First-principles data

[r²SCAN+rVV10, for its lowest face] tetragonal ordered Ba₁.₅Ca₀.₅Zn (space group #99): γs = 0.35 J m⁻², workfunction ϕ = 2.70 eV
[r2SCAN] orthorhombic ZnCu₂GeSe₂S₂ (space group #31): G = 34 GPa, elastic modulus (E) = 87 GPa
[r²SCAN+rVV10] SnI4 (space group P21/c): G = 5 GPa, elastic modulus (E) = 13 GPa
[r²SCAN+rVV10] monoclinic rubidium carbonate (Rb₂CO₃) (space group #14): calculated density = 3.71 g/cc, E_hull (compound itself excluded from the hull) = -285 meV/atom, cohesive energy of the solid = 4.92 eV per atom; vs observed: density = 3.468 g/cm³
[r²SCAN+U] monoclinic Fe₆ZnMgCa₈Si₁₆O₄₈ (space group #5): calculated density = 3.62 g/cc, E_hull (compound itself excluded from the hull) = 2 meV/atom
[the study of adsorption in HSE06 (starting from r²SCAN's structures)] tetragonal CrBaN₂ (space group #129), (001) facet: E_ads(H) from HSE06 = 0.18 eV, E_ads(Cl) from HSE06 = -2.34 eV, E_ads(H) − E_ads(Cl) (HSE06) = 2.52 eV
[r2SCAN] BiMnVO5 (space group P-1): G = 31 GPa, elastic modulus (E) = 78 GPa
[the study of a defect (r²SCAN, against HSE06's band edges)] alpha-copper indium diselenide, nitrogen interstitial defect: formation energy of the defect with the Fermi level at mid-gap, under growth conditions that favour it = 3.87 eV, formation energy of the interstitial with the Fermi level at midgap, referenced to the pure element = 2.84 eV
[r2SCAN] TlBSe3 (space group Cc): atomic volume = 25.1 Å³/atom; vs observed: volume = 24.00 Å³/atom (diffraction)
[r²SCAN+rVV10] La2AlGe2 (space group Immm): G = 45 GPa, elastic modulus (E) = 112 GPa
[r2SCAN] Zr2Co2Zn (space group P4/mbm), (201) surface: surface energy σ = 1.80 J m⁻²
[HSE06] tetragonal Ba₃GeO₅ (space group #140): atomic volume = 17.3 Å³/atom
[PBEsol] cubic AuNi₄Hf (space group #216), (211) facet, spin-unpolarized: surface energy σ = 2.53 J m⁻²
[r2SCAN] B1 niobium carbide: calculated density = 7.74 g/cc, cohesive energy of the solid = 7.66 eV per atom, DOS at EF = 0.35 per eV per atom; vs observed: density = 7.82 g/cm³ (face-centred cubic), cohesive energy = 8.16 eV per atom (NaCl type)
[r2SCAN] Ru36B (space group P-3m1), no spin: formation enthalpy = 0.03 eV per atom
[r2SCAN] Ti4SiN2 (space group P63/mmc): formation enthalpy = -1.38 eV per atom